{"compound": "ordered Sn₀.₅Si₀.₅O₂", "space_group": "P2₁, monoclinic", "method": "MACE-MPA-0 (machine-learned potential)", "shear modulus (VRH average) [GPa]": 16.27, "Young's modulus (Voigt–Reuss–Hill average) [GPa]": 40.12, "Poisson's ratio from the Hill-averaged bulk and shear moduli": 0.233}
{"compound": "ZrAsPS₆", "space_group": "Pm, monoclinic", "method": "PET-OMAD-S (machine-learned potential)", "shear modulus (VRH average) [GPa]": 10.10, "Young's modulus (Voigt–Reuss–Hill average) [GPa]": 25.48, "highest Γ-point phonon frequency of the simulation cell [cm⁻¹]": 629.2, "enthalpy of mixing ΔH_mix from the P42/m end members ZrP₂S₆ and ZrAs₂S₆ [meV atom⁻¹]": 1.732, "Poisson's ratio from the Hill-averaged bulk and shear moduli": 0.261, "vL (polycrystal) [km s⁻¹]": 3.323}
{"compound": "CaMg₉FeCo intermetallic", "space_group": "P6̄m2, hexagonal", "method": "MACE-MPA-0 (machine-learned potential)", "shear modulus (VRH average) [GPa]": 20.14, "Young's modulus (Voigt–Reuss–Hill average) [GPa]": 50.59, "highest Γ-point phonon frequency of the simulation cell [cm⁻¹]": 271.5, "Poisson's ratio from the Hill-averaged bulk and shear moduli": 0.256, "vL (polycrystal) [km s⁻¹]": 5.054, "polycrystalline transverse sound velocity [km s⁻¹]": 2.894}
{"compound": "ordered Zr₂In₀.₅Ga₀.₅", "space_group": "P6̄m2, hexagonal", "method": "MACE-MPA-0 (machine-learned potential)", "shear modulus (VRH average) [GPa]": 47.33, "Young's modulus (Voigt–Reuss–Hill average) [GPa]": 123.0, "elastic stiffness c11 [GPa]": 159.0, "elastic stiffness c12 [GPa]": 88.47, "elastic stiffness c13 [GPa]": 54.75, "elastic stiffness c33 [GPa]": 205.5}
{"compound": "ordered Sn₀.₂₅Ge₀.₃₇₅Si₀.₃₇₅", "space_group": "P3m1, trigonal", "method": "SevenNet-0 (machine-learned potential)", "shear modulus (VRH average) [GPa]": 8.83, "Young's modulus (Voigt–Reuss–Hill average) [GPa]": 25.07, "elastic stiffness c11 [GPa]": 69.50, "elastic stiffness c12 [GPa]": 39.70, "elastic stiffness c13 [GPa]": 39.46, "elastic stiffness c33 [GPa]": 88.37}
{"compound": "ordered Sn₀.₅SiGe₁.₅N₄", "space_group": "Pm, monoclinic", "method": "PET-OMat-S (machine-learned potential)", "shear modulus (VRH average) [GPa]": 65.85, "Young's modulus (Voigt–Reuss–Hill average) [GPa]": 173.3, "highest Γ-point phonon frequency of the simulation cell [cm⁻¹]": 960.1, "enthalpy of mixing ΔH_mix from the P6̄ end members Sn₃Ge₃N₈ and Si₃Ge₃N₈ [meV atom⁻¹]": 56.15}
{"compound": "ZrSnO4", "space_group": "P21/c", "method": "PET-OMAD-S (machine-learned potential)", "shear modulus (VRH average) [GPa]": 91.78, "Young's modulus (Voigt–Reuss–Hill average) [GPa]": 241.7, "Poisson's ratio from the Hill-averaged bulk and shear moduli": 0.317, "vL (polycrystal) [km s⁻¹]": 7.162, "polycrystalline transverse sound velocity [km s⁻¹]": 3.710, "θD from elastic constants [K]": 549.8}
{"compound": "TaNb₃CN₃", "space_group": "Pmm2, orthorhombic", "method": "SevenNet-0 (machine-learned potential)", "shear modulus (VRH average) [GPa]": 144.4, "Young's modulus (Voigt–Reuss–Hill average) [GPa]": 374.3}
{"compound": "Ti5CN4", "space_group": "I4/m", "measured": "Ti5CN4 (alloy, Fm-3m): Young's modulus 451 GPa (298 K, sound velocity)", "method": "MACE-MPA-0 (machine-learned potential)", "shear modulus (VRH average) [GPa]": 196.2, "Young's modulus (Voigt–Reuss–Hill average) [GPa]": 474.9, "elastic stiffness c11 [GPa]": 551.0, "elastic stiffness c12 [GPa]": 141.6, "elastic stiffness c13 [GPa]": 121.7, "elastic stiffness c33 [GPa]": 588.5}
{"compound": "Bi2Sb4Se2Te7", "space_group": "Cm", "method": "SevenNet-0+D3(BJ) (machine-learned potential)", "shear modulus (VRH average) [GPa]": 12.53, "Young's modulus (Voigt–Reuss–Hill average) [GPa]": 34.28}
{"compound": "Sc5InY2N8", "space_group": "Pm", "method": "PET-OMat-S (machine-learned potential)", "shear modulus (VRH average) [GPa]": 121.5, "Young's modulus (Voigt–Reuss–Hill average) [GPa]": 296.3, "highest Γ-point phonon frequency of the simulation cell [cm⁻¹]": 615.5, "enthalpy of mixing ΔH_mix from the P21/m end members Sc₃YN₄ and In₃YN₄ [meV atom⁻¹]": 11.21, "Poisson's ratio from the Hill-averaged bulk and shear moduli": 0.220, "vL (polycrystal) [km s⁻¹]": 8.048}
{"compound": "TiWAl₄ intermetallic", "space_group": "Amm2, orthorhombic", "method": "SevenNet-l3i5 (machine-learned potential)", "shear modulus (VRH average) [GPa]": 46.06, "Young's modulus (Voigt–Reuss–Hill average) [GPa]": 123.5}
{"compound": "Ti3Co3Si2Ge", "space_group": "P-6", "method": "PET-OMat-S (machine-learned potential)", "shear modulus (VRH average) [GPa]": 87.89, "Young's modulus (Voigt–Reuss–Hill average) [GPa]": 225.5, "highest Γ-point phonon frequency of the simulation cell [cm⁻¹]": 408.1, "enthalpy of mixing ΔH_mix from the P31m end members TiCoGe and TiCoSi [meV atom⁻¹]": -6.970, "Poisson's ratio from the Hill-averaged bulk and shear moduli": 0.283, "vL (polycrystal) [km s⁻¹]": 6.806}
{"compound": "Y₃ScHfZrO₁₀", "space_group": "Cm, monoclinic", "method": "SevenNet-0 (machine-learned potential)", "shear modulus (VRH average) [GPa]": 48.40, "Young's modulus (Voigt–Reuss–Hill average) [GPa]": 130.5, "highest Γ-point phonon frequency of the simulation cell [cm⁻¹]": 697.7, "enthalpy of mixing ΔH_mix from the Amm2 end members Y₄HfZrO₁₀ and Sc₄HfZrO₁₀ [meV atom⁻¹]": 13.07, "Poisson's ratio from the Hill-averaged bulk and shear moduli": 0.348, "vL (polycrystal) [km s⁻¹]": 6.457}
{"compound": "MgCdZn₄O₆ (magnesium cadmium zinc oxide)", "space_group": "P3m1, trigonal", "method": "SevenNet-l3i5 (machine-learned potential)", "shear modulus (VRH average) [GPa]": 34.51, "Young's modulus (Voigt–Reuss–Hill average) [GPa]": 94.50, "elastic stiffness c11 [GPa]": 167.1, "elastic stiffness c12 [GPa]": 97.55, "elastic stiffness c13 [GPa]": 91.20, "elastic stiffness c33 [GPa]": 190.4}
{"compound": "MnFe₂ intermetallic", "space_group": "P3̄m1, trigonal", "method": "PET-OMat-S (machine-learned potential)", "shear modulus (VRH average) [GPa]": 75.50, "Young's modulus (Voigt–Reuss–Hill average) [GPa]": 199.8, "elastic stiffness c11 [GPa]": 330.3, "elastic stiffness c12 [GPa]": 138.5, "elastic stiffness c13 [GPa]": 107.7, "elastic stiffness c33 [GPa]": 326.8}
{"compound": "beta-tin nitride", "measured": "Sn3N4 (γ, spinel, Fd-3m): shear modulus 64 GPa (nanoindentation)", "method": "PET-OMat-S (machine-learned potential)", "shear modulus (VRH average) [GPa]": 29.87, "Young's modulus (Voigt–Reuss–Hill average) [GPa]": 82.15, "elastic stiffness c11 [GPa]": 148.2, "elastic stiffness c12 [GPa]": 99.34, "elastic stiffness c13 [GPa]": 64.46, "elastic stiffness c33 [GPa]": 240.4}
{"compound": "IrCoGeSi", "space_group": "P2₁, monoclinic", "method": "GGA-PBE", "remark": "doubtful", "shear modulus (VRH average) [GPa]": 62.23, "Young's modulus (Voigt–Reuss–Hill average) [GPa]": 164.9, "Poisson's ratio from the Hill-averaged bulk and shear moduli": 0.325, "vL (polycrystal) [km s⁻¹]": 4.633, "polycrystalline transverse sound velocity [km s⁻¹]": 2.359, "θD from elastic constants [K]": 334.2}
{"compound": "Ti₄Al₃Si₄Ge", "space_group": "C2, monoclinic", "method": "PET-OMat-S (machine-learned potential)", "shear modulus (VRH average) [GPa]": 64.08, "Young's modulus (Voigt–Reuss–Hill average) [GPa]": 162.7, "highest Γ-point phonon frequency of the simulation cell [cm⁻¹]": 385.1, "enthalpy of mixing ΔH_mix from the Fdd2 end members TiSiGe and TiAlSi [meV atom⁻¹]": -11.89, "Poisson's ratio from the Hill-averaged bulk and shear moduli": 0.269, "vL (polycrystal) [km s⁻¹]": 6.988}
{"compound": "BaSrScTaO₆", "space_group": "F4̄3m, cubic", "method": "SevenNet-l3i5 (machine-learned potential)", "shear modulus (VRH average) [GPa]": 86.59, "Young's modulus (Voigt–Reuss–Hill average) [GPa]": 217.7, "highest Γ-point phonon frequency of the simulation cell [cm⁻¹]": 805.7, "Poisson's ratio from the Hill-averaged bulk and shear moduli": 0.257, "vL (polycrystal) [km s⁻¹]": 6.394, "polycrystalline transverse sound velocity [km s⁻¹]": 3.657}
{"compound": "Si₅C₃", "space_group": "P4̄3m, cubic", "method": "LDA", "shear modulus (VRH average) [GPa]": 128.6, "Young's modulus (Voigt–Reuss–Hill average) [GPa]": 308.9, "elastic stiffness c11 [GPa]": 299.8, "elastic stiffness c12 [GPa]": 108.6, "elastic stiffness c44 [GPa]": 156.8, "Poisson's ratio from the Hill-averaged bulk and shear moduli": 0.201}
{"compound": "NiCuAl₃ intermetallic", "space_group": "P3m1, trigonal", "method": "EAM (force field)", "shear modulus (VRH average) [GPa]": 10.75, "Young's modulus (Voigt–Reuss–Hill average) [GPa]": 30.97, "elastic stiffness c11 [GPa]": 104.9, "elastic stiffness c12 [GPa]": 98.55, "elastic stiffness c13 [GPa]": 64.29, "elastic stiffness c33 [GPa]": 125.6}
{"compound": "Ta₈Co₃Ni intermetallic", "space_group": "P422, tetragonal", "method": "PET-OMat-S (machine-learned potential)", "shear modulus (VRH average) [GPa]": 68.28, "Young's modulus (Voigt–Reuss–Hill average) [GPa]": 184.8, "highest Γ-point phonon frequency of the simulation cell [cm⁻¹]": 316.9, "enthalpy of mixing ΔH_mix from the I4/mcm end members Ta₂Co and Ta₂Ni [meV atom⁻¹]": -0.545, "Poisson's ratio from the Hill-averaged bulk and shear moduli": 0.353, "vL (polycrystal) [km s⁻¹]": 4.485}
{"compound": "Rh₂CoNiTi₄ intermetallic", "space_group": "P4/mmm, tetragonal", "method": "PET-OMat-S (machine-learned potential)", "shear modulus (VRH average) [GPa]": 26.37, "Young's modulus (Voigt–Reuss–Hill average) [GPa]": 75.19, "elastic stiffness c11 [GPa]": 181.3, "elastic stiffness c12 [GPa]": 175.2, "elastic stiffness c13 [GPa]": 147.3, "elastic stiffness c33 [GPa]": 210.3}